Li4TiS3O (space group Cmc21) by PBE -> E_f -1.6 eV/atom
protactinium tetrachloride (space group I4_1/amd) by MACE-MPA-0 (machine-learned potential) (remark: without LO-TO splitting) -> top zone-centre optical mode 283 cm-1
TaZrPb2O6 (space group P4/mmm) by r2SCAN (remark: doubtful: it includes the strain energy of another functional's geometry) -> E_f -2.5 eV/atom
RhRu3 (space group R-3m) by PBE -> calculated energy gap 0.0 eV
silica (space group I4_1/amd) by LDA (remark: doubtful: it includes the strain energy of another functional's geometry) -> total energy with respect to the P41212 structure -18.11 meV atom⁻¹
ordered In1.5Ga0.5O3 (space group R3) by HSE06@PBE -> calculated energy gap 2.7 eV
cobalt bromide, atomically thin sheet, uniaxial ε = +1.6% along the shortest lattice translation by revPBE -> total magnetic moment per atom 1.0 μB per atom
GaAuS2 (space group P-6m2) by LDA -> volume 22 Å³ per atom
ordered AlP0.75As0.25 (space group Amm2) by LDA -> electron effective mass 0.30 m0
Ti3HfC3N (space group R3m), under biaxial strain of -1.5% in the (0001) plane by GFN1-xTB (tight binding) -> volume 10 Å³ per atom
B2 AlPt (space group Pm-3m), under biaxial strain of +0.75% in the (001) plane by MEAM (force field) -> volume 14 Å³ per atom
Sb3As (space group R-3m), -1.5% biaxial strain in the (0001) plane by PBE (remark: doubtful) -> strain energy per atom 4.006 meV atom⁻¹
BiAu2SbS4 (space group Cc) by PBEsol+D3 (remark: doubtful: it includes the strain energy of another functional's geometry) -> E_f 0.0 eV/atom
SnNiIn2 (space group Fm-3m) by PET-OMat-S (machine-learned potential) (remark: without LO-TO splitting) -> top zone-centre optical mode 108 cm-1
Tl3CoGd5 (space group P6_3/mcm) by PBE+U -> volume 28 Å³ per atom
zincblende magnesium oxide by PBE -> calculated energy gap 3.5 eV [observed: MgO (Fm-3m): band gap = 7.8 eV]
ordered SrZrTe0.5Se2.5 (space group Amm2) by r2SCAN (remark: doubtful) -> DOS near E_F (about ±0.2 eV) 0.108 states/eV per atom
Bi2Sn6AuNi (space group C2) by PBE -> DOS near E_F (about ±0.2 eV) 0.454 states/eV per atom
ZrTi3O8 (space group C222) by PBE (remark: doubtful) -> hole eff. mass (directional harmonic avg.) 2.616 m0
CaSrTi2O6 (space group Amm2), on the lattice of CaSrZr2O6 by PBEsol -> mean distance to the closest neighbouring atom 1.988 Å, ⟨d⟩ from the Ti site to its 6 NNs 2.087 Å
ZrPbSc2O6 (space group P4/mmm) by PBE (remark: doubtful) -> electron effective mass 0.45 m0
CoCuSe2 (space group P3m1) by LDA (remark: not the ground state) -> DOS near E_F (about ±0.2 eV) 0.969 states/eV per atom, average Fermi velocity 3.187 10⁵ m/s, spin polarisation in the vicinity of the Fermi level 15.44 %, largest atomic spin magnetic moment 0.825 Bohr magnetons
PbSiGe2 (space group Pmm2), constrained to the SnSiGe2 lattice by r2SCAN+SOC (remark: doubtful) -> DOS near E_F (about ±0.2 eV) 0.055 states/eV per atom
ordered Al0.75Ga0.25Sb0.5As0.5 (space group Pmm2) by SevenNet-l3i5 (machine-learned potential) -> minimum optical phonon frequency ω_min at the Γ point (imaginary modes negative) 53.79 cm-1